Simulation summary

DFT-PBEsol run on tetragonal Au₂Mg (space group I4/mmm, #139) finished: bulk modulus = 115 GPa
DFT-PBEsol run on rhombohedral Au₂NiSn₃ (space group R3̄c, #167) finished: bulk modulus = 102 GPa
PET-OMat-S (machine-learned potential) run on trigonal C₃Si₂Ti (space group P3m1, #156) finished: bulk modulus = 184 GPa
optB88-vdW run on hexagonal NbP (space group P6̄m2, #187) finished: bulk modulus = 180 GPa; vs experimental value: NbP (I41md): bulk modulus = 207 GPa (synchrotron XRD in a diamond anvil cell)
DFT-PBEsol run on cubic BaO₃Pb finished: bulk modulus = 113 GPa
MACE-MPA-0+D3(BJ) (machine-learned potential) run on trigonal As₅B₆N (space group P31m, #157) finished: bulk modulus = 150 GPa
PET-OMat-S (machine-learned potential) run on monoclinic GaIn₂N₄Y (space group Cm, #8) finished: bulk modulus = 119 GPa
DFT-PBEsol run on tetragonal PbSi₅Sn₂ (space group P4̄2m, #111) finished: bulk modulus = 64 GPa